First-principles data

PtPd$_2$Ti$_3$Ge$_2$Si (space group Amm2, no. 38), [001] axis strained uniaxially by +2% by r²SCAN → atomic volume 15 Å³ per atom
tin(IV) selenide (space group R$\bar{3}$m, no. 166) by vdW-DF3-opt2 → calculated bandgap 0.0 eV; vs measured: SnSe2 (P-3m1): band gap = 1.31 eV (indirect absorption edge at 5-300 K)
Co$_6$Hf$_4$Mg$_3$Li (space group Pm, no. 6) by PET-OMat-S (machine-learned potential) → G$_{Hill}$ 35.35 GPa, isotropic Young's modulus in the Voigt–Reuss–Hill (VRH) scheme 95.30 GPa, Poisson's ratio (Voigt–Reuss–Hill average) 0.348, longitudinal acoustic velocity (polycrystalline average) 4.215 km s⁻¹, transverse wave speed c$_T$ in a polycrystalline solid 2.035 km s⁻¹, Debye temperature from elastic constants 270.6 K
calcium acetylide (space group I4/mmm, no. 139), +4.5% (001) biaxial strain by PBEsol → atomic volume 17 Å³ per atom; vs measured: unstrained CaC2 (P-1): volume = 16.32 Å³/atom (diffraction)
Ga$_6$InN$_4$Sb$_3$ (space group Cm, no. 8) by r²SCAN → calculated bandgap 0.0 eV
VTiHfS$_6$ (space group P3m1, no. 156), in the unit cell of HfTiVSe$_6$ by PBEsol+DMFT → max. long-lived d moment (PM state) 0.997 Bohr magnetons, largest instantaneous d-electron local moment 1.901 Bohr magnetons, mass enhancement m*/m 1.960
In$_5$NAs$_2$Sb$_2$ (space group R3m, no. 160) by PBEsol → DOS near E$_F$ (about ±0.2 eV) 0.169 states/eV per atom
TaMoAsBi (space group Imm2) by optPBE-vdW → ΔH$_f$ 0.2 eV/atom
RhCs$_3$Cl$_6$ (space group R$\bar{3}$, no. 148) by r²SCAN → CBM effective mass 1.24 mₑ
Pd$_3$Co$_5$ (space group Pmm2, no. 25) by PBEsol → net magnetic moment μ 1.2 μ_B/atom
TiGeO$_4$ (space group Cmmm, no. 65), in the unit cell of SnGeO$_4$ by r²SCAN → G$_{Hill}$ 113.7 GPa, isotropic Young's modulus in the Voigt–Reuss–Hill (VRH) scheme 277.9 GPa, Poisson's ratio (Voigt–Reuss–Hill average) 0.222, longitudinal acoustic velocity (polycrystalline average) 8.171 km s⁻¹, transverse wave speed c$_T$ in a polycrystalline solid 4.886 km s⁻¹
IrAl2BiO8 (space group Cmmm), in the unit cell of IrIn2BiO8 by r²SCAN → highest spin moment of any atom 1.092 Bohr magnetons